First-principles data

With GGA-PBEsol, we obtain for Mg3B4O9 (C2/c) (compare: mixture) a volume in PBEsol of 9.78 Å³ per atom and a formation energy in PBEsol of -2.599 eV per atom. Calculations on luzonite (Cu3AsS4) (compare: mixture) with GGA-PBEsol yield a volume in PBEsol of 17.79 Å³ per atom and a formation energy in PBEsol of -0.240 eV per atom. In the lab, Cu3AsS4 (Pmn21) shows a volume of 18.27 Å³/atom (diffraction). In the lab, Cu3AsS4 (enargite, Pmn21) shows a formation enthalpy of -179 kJ/mol (298.15 K). With GGA-PBEsol, we obtain for SnP (P63/mmc) (compare: mixture) a volume in PBEsol of 26.22 Å³ per atom and a formation energy in PBEsol of 0.072 eV per atom. With GGA-PBEsol, we obtain for PdCuSn (P6_3/mmc) (compare: mixture) a volume in PBEsol of 15.98 Å³ per atom and a formation energy in PBEsol of -0.223 eV per atom. With GGA-PBEsol, we obtain for UVB4 (Cmmm) (compare: structure) a volume in PBEsol of 9.70 Å³ per atom, a formation energy in PBEsol of -0.658 eV per atom and a largest moment on an atom in PBEsol of 0.00 μB. Calculations on ThNi5 (P6/mmm) (compare: unasked) with GGA-PBEsol yield a volume in PBEsol of 13.47 Å³ per atom, a formation energy in PBEsol of -0.405 eV per atom and a largest moment on an atom in PBEsol of 0.25 μB. Measurements on it find a volume of 13.96 Å³/atom (diffraction) and a formation enthalpy of -208.8 kJ/mol (high-temperature direct synthesis calorimetry). With GGA-PBEsol, we obtain for LiFeSi2O6 (P2_1) (compare: structure) a volume in PBEsol of 26.21 Å³ per atom, a formation energy in PBEsol of -2.276 eV per atom and a largest moment on an atom in PBEsol of 3.52 μB. Experimentally, LiFeSi2O6 (C2/c) has a volume of 10.42 Å³/atom (298 K, diffraction). With GGA-PBEsol, we obtain for La(OH)3·5H2O (Cm) (compare: mixture) a volume in PBEsol of 9.17 Å³ per atom and a formation energy in PBEsol of -1.401 eV per atom. Calculations on IrSbTe (P2_13) (compare: elements) with GGA-PBEsol yield a volume in PBEsol of 21.87 Å³ per atom and a formation energy in PBEsol of -0.422 eV per atom. Calculations on aluminum oxyfluoride (Pmmn) (compare: mixture) with GGA-PBEsol yield a volume in PBEsol of 10.93 Å³ per atom and a formation energy in PBEsol of -3.248 eV per atom. Calculations on TlHgF3 (Pm-3m) (compare: mixture) with GGA-PBEsol yield a volume in PBEsol of 18.41 Å³ per atom and a formation energy in PBEsol of -1.488 eV per atom. Calculations on KLi(ClO4)2 (P-3) (compare: mixture) with GGA-PBEsol yield a volume in PBEsol of 13.96 Å³ per atom and a formation energy in PBEsol of -0.721 eV per atom. Calculations on RbCN (Imm2) (compare: mixture) with GGA-PBEsol yield a volume in PBEsol of 25.68 Å³ per atom and a formation energy in PBEsol of -0.204 eV per atom. Experiment gives RbCN (Fm-3m) a formation enthalpy of -117 kJ/mol, or -0.404 eV/atom (298.15 K). Calculations on Sr2Hf2Ta2O11 (P-1) (compare: mixture) with GGA-PBEsol yield a volume in PBEsol of 12.53 Å³ per atom and a formation energy in PBEsol of -3.256 eV per atom. Calculations on half-Heusler TiNiSi (compare: structure) with GGA-PBEsol yield a volume in PBEsol of 13.99 Å³ per atom and a formation energy in PBEsol of -0.819 eV per atom. Experimentally, TiNiSi (Pnma) has a volume of 13.19 Å³/atom (diffraction). With GGA-PBEsol, we obtain for YPt4Cd (F-43m) (compare: elements) a volume in PBEsol of 17.67 Å³ per atom and a formation energy in PBEsol of -0.801 eV per atom.